Computed values

* AlB2-type magnesium diboride, -0.8% [0001] uniaxial strain: vdW-DF-cx calculated band gap 0.00 eV; vs experiment: unstrained MgB2 (P6/mmm): band gap 0 eV (a metal, no gap)
* trigonal ordered In0.5Al0.5N (P3m1, trigonal): HSE06@PBE calculated band gap 2.04 eV; vs experiment: In0.5Al0.5N (alloy, wurtzite, P63mc): optical gap 2.56 eV (film, sputtered on sapphire, degenerate n-type 10^20-10^21 cm-3, Burstein-Moss shifted)
* rhombohedral RbO3Br (R3m, rhombohedral), (0001) plane strained biaxially by +1%: r2SCAN calculated band gap 4.32 eV
* rock-salt lead sulfide, +3% biaxial (111) strain at constant perpendicular cell length: WC calculated band gap 0.34 eV; vs experiment: unstrained PbS (Fm-3m): band gap 0.4 eV (bulk)
* ZnTe (F-43m), at 1.5 GPa: PBE+U calculated band gap 1.48 eV; vs experiment: ZnTe (F-43m) at ambient pressure: band gap 2.39 eV (2 K)
* LaNi2P2 (I4/mmm), on the lattice of CaNi2P2: PBE calculated band gap 0.00 eV; vs experiment: unstrained LaNi2P2 (I4/mmm): band gap 0 eV (a metal, no gap)
* TiCl2 (Fm-3m): WC calculated band gap 0.94 eV
* wurtzite magnesium selenide: B3LYP calculated band gap 4.09 eV; vs experiment: MgSe (zincblende, F-43m): band gap 4.0 eV
* Ti2RuCu (P4mm): PBE calculated band gap 0.00 eV
* Nowotny–Juza lithium zinc phosphide: PBE0 calculated band gap 2.54 eV; vs experiment: band gap 2.04 eV (half-Heusler)
* rhombohedral antimony (R-3m, rhombohedral), (0001) plane strained biaxially by +1%: optB88-vdW calculated band gap 0.00 eV; vs experiment: unstrained Sb (amorphous): band gap 0.1 eV
* δ-AuSn, (11-20) plane strained biaxially by +1%: RPBE calculated band gap 0.00 eV; vs experiment: unstrained AuSn (B8_1, P63/mmc): band gap 0 eV (a metal, no gap)
* cubic lead telluride (PbTe) (Fm-3m, cubic), lattice parameters set to BaTe values: rev-vdW-DF2 calculated band gap 0.98 eV; vs experiment: unstrained PbTe (rock salt, Fm-3m): band gap 0.19 eV (4 K, earlier experiment)
* beta-brass (CuZn), pressure: 8 GPa: RPBE calculated band gap 0.00 eV; vs experiment: CuZn (Pm-3m) at ambient pressure: band gap 0 eV (metallic, no gap)
* zinc-blende boron phosphide (F-43m, cubic), +2.4% [001] uniaxial strain: PBE0@PBE calculated band gap 2.39 eV; vs experiment: unstrained BP (zinc blende, F-43m): band gap 2.0 eV
* 2H-tin disulfide: GW (G₀W₀@PBE) calculated band gap 1.96 eV; vs experiment: band gap 2.22 eV (single crystal, n-type, grown by chlorine vapor transport)
* B2 cobalt aluminide (Pm-3m, cubic), (001) plane strained biaxially by -0.5%: WC calculated band gap 0.00 eV; vs experiment: unstrained CoAl (Pm-3m): band gap 0 eV (metallic, no gap)
* tetragonal Ag2CuSn (I-4m2, tetragonal): PBE+D3 calculated band gap 0.00 eV
* löllingite-type ruthenium diarsenide, (001) plane strained biaxially by +1%: vdW-DF-cx calculated band gap 0.47 eV; vs experiment: unstrained RuAs2 (Pnnm): band gap 0.69 eV (powder, temperature-dependent resistivity)
* antifluorite lithium selenide (Fm-3m, cubic), pressure: 3 GPa: GW (G₀W₀@PBE) calculated band gap 4.32 eV
* perovskite KZnF3 (Pm-3m): PBEsol calculated band gap 3.62 eV
* TiMoGe2 (P4mm): PBEsol calculated band gap 0.00 eV
* tetragonal Ca3BN3 (P4/mmm, tetragonal), (001) plane strained biaxially by -2.4%: PBEsol calculated band gap 0.46 eV
* YAuSn (P63mc): r2SCAN calculated band gap 0.00 eV
* cubic cadmium fluoride: MS2 calculated band gap 3.29 eV; vs experiment: band gap 8.0 eV (cubic fluorite)
* tetragonal Al3PSb2 (I-4m2, tetragonal): r2SCAN+D3(BJ) calculated band gap 1.19 eV
* trigonal BaGaGeH (P3m1, trigonal): WC (remark: doubtful: the gap is so narrow that the bands may be crossed or inverted) calculated band gap 0.12 eV
* hexagonal LiBaAs (P63/mmc, hexagonal): MS2 calculated band gap 1.15 eV
* tetragonal rutile tin dioxide, initially in the rutile phase: WC calculated band gap 0.87 eV; vs experiment: band gap 3.6 eV (n-type)
* tetragonal lithium cyanamide (Li2CN2) (I4/mmm, tetragonal): PBE calculated band gap 4.30 eV
* cubic lithium bismuthide: GW (G₀W₀@PBE) calculated band gap 0.90 eV; vs experiment: band gap 0.7 eV (thermal gap)
* B1 calcium sulfide: GW (G₀W₀@PBE) calculated band gap 3.96 eV; vs experiment: band gap 4.43 eV (NaCl structure, 2 K, indirect, X-Gamma)